Computed values

We ran r2SCAN+rVV10 on the (101) surface of NaGaSb4 (Pnma) and found that its surface energy is 0.55 J/m².
We ran r2SCAN on In2Pb2Bi2Te (R-3m, rhombohedral) and found that its width of the hyperbolic range of photon energy is 0.00 eV, its chroma C* is 2, its lightness L* is 90, its redness a* is -1, its yellowness b* is -2 and its least plasma energy over polarisations is 3.78 eV.
When W2FeB6 (Cmcm, orthorhombic) is calculated with a learned potential, on a structure that the potential relaxed and DFT didn't, the volume by a learned potential, on a structure that it relaxed and DFT didn't is 8.94 Å³ per atom, the formation energy by a learned potential, on a structure that it relaxed and DFT didn't is -0.195 eV per atom and the energy above rivals by a learned potential, on a structure that it relaxed and DFT didn't is 85 meV per atom.
When CdInGaSnO6 (R3, rhombohedral) is calculated with HSE06, the volume is 11.7 Å³ per atom.
We ran r2SCAN on Ti4OsIr6Al4 (P-43m, cubic) and found that its magnetic moment is 0.00 μB per atom.
We ran r2SCAN+rVV10 on Li2TaO3 (Immm, orthorhombic) and found that its bulk modulus is 161 GPa.
We ran r2SCAN+rVV10 on Pt3S4 (Fmmm, orthorhombic) and found that its magnetic moment is 0.00 μB per atom.
When BaTaO3 (Pm-3m, cubic) is calculated with r2SCAN, the shear modulus is 100 GPa and the Young's modulus is 257 GPa.
We ran r2SCAN+rVV10 on WMoTe2S2 (Pmc21, orthorhombic) and found that its density is 7.75 g/cm³ and its energy above competing phases is 97 meV/atom.
When La2Al3O6N (P-421m) is calculated with r2SCAN, the magnetic moment is 0.00 μB per atom.
We ran strained cells' stresses (r2SCAN) on Rb2BaPb2UO9 (P-3c1) (temperature: 900, bands: hse06, carriers: electrons, doping: 19) and found that its longitudinal modulus, as AMSET was given it is 202 GPa.
We ran HSE06 on Ca3PbSe4 (I4/mmm, tetragonal) and found that its calculated band gap is 1.69 eV.
When Ba3SiO (P63/m) is calculated with HSEsol, the formation energy is -1.30 eV per atom.
When BiSbB3N3 (P3, trigonal) is calculated with rev-vdW-DF2, the formation energy is -0.95 eV per atom.
We ran r2SCAN on Li4H (R-3m, rhombohedral) and found that its bulk modulus is 18 GPa.
When Na2PbCd3O6 (P3112, trigonal) is calculated with HSE06, the formation energy is -1.17 eV per atom.
When InSn3As (Pmn21, orthorhombic) (pH: 7) is calculated with a Pourbaix diagram (r2SCAN+rVV10, with tabulated energies of ions and oxides), the driving force to decompose in water at pH 7 and 1.23 V is 5.00 eV per atom, the share of its atoms other than O and H that dissolve or leave as gas at pH 7 and 1.23 V is 0.00 % and the volume of the solids with oxygen that it turns into at pH 7 and 1.23 V, over its own is 1.5.
When CaAg2S2 (P-3m1, trigonal) is calculated with r2SCAN, the volume is 20.7 Å³ per atom.
We ran HSE06 on tellurium dioxide (TeO2) (Pbcn, orthorhombic) and found that its calculated least direct gap is 3.75 eV, its density is 5.27 g/cm³ and its energy above competing phases is 5 meV/atom. In experiments on TeO2 (alpha-TeO2 (paratellurite), P41212), the smallest direct gap is 3.79 eV (powder, diffuse reflectance spectroscopy). In experiments on TeO2 (phase not stated), the density is 5.89 g/cm³ (given as specific gravity).
We ran r2SCAN on Cs8Sb (I4/m, tetragonal) and found that its least plasma energy over polarisations is 1.20 eV, its ratio of the second-greatest to the greatest of the three principal plasma energies is 0.47, its share of sunlight that a flat surface absorbs is 63 %, its transmittance of daylight through a film 200 nm thick is 4 %, its plasmonic quality −ε1/ε2 at 555 nm is 0.00 and its reflectance at 555 nm is 17 %.
When BaLaThCu3Bi3Sb (Cc, monoclinic) is calculated with r2SCAN+rVV10, the density is 9.42 g/cm³ and the cohesive energy is 4.26 eV/atom.
When wurtzite beryllium selenide is calculated with r2SCAN, the magnetic moment is 0.00 μB per atom.
When FePt2SbO8 (Immm, orthorhombic) is calculated with r2SCAN+U, the calculated least direct gap is 0.50 eV.
We ran HSE06 on ZnIn2SnO6 (R3, rhombohedral) and found that its magnetic moment is 0.00 μB per atom.
When Al4GeSiAs4 (P3m1, trigonal) is calculated with HSE06, the calculated least direct gap is 0.64 eV, the density is 3.73 g/cm³ and the energy above competing phases is 21 meV/atom.
We ran r2SCAN on In4S5 (R-3m, rhombohedral) and found that its magnetic moment is 0.00 μB per atom.
We ran r2SCAN on Ca5Ni2In (I4/mcm, tetragonal) and found that its width of the hyperbolic range of photon energy is 0.00 eV, its chroma C* is 3, its lightness L* is 79, its redness a* is 3, its yellowness b* is -1 and its least plasma energy over polarisations is 1.74 eV.
We ran r2SCAN+rVV10 on the (10-13) surface of SbSiSe3 (P-31m) and found that its surface energy is 0.25 J/m².
When BC2P (I-42d, tetragonal) is calculated with an optimally tuned hybrid, the calculated band gap is 2.69 eV.
We ran r2SCAN on Ca4Sc3N5 (R-3m, rhombohedral) and found that its bulk modulus is 72 GPa.
When Li2CuVS4 (Pma2, orthorhombic) is calculated with r2SCAN, the shear modulus is 10 GPa and the Young's modulus is 24 GPa.
We ran r2SCAN+rVV10 on the CdPdO3 (0001) surface (R-3, rhombohedral) and found that its ionization energy is 5.86 eV.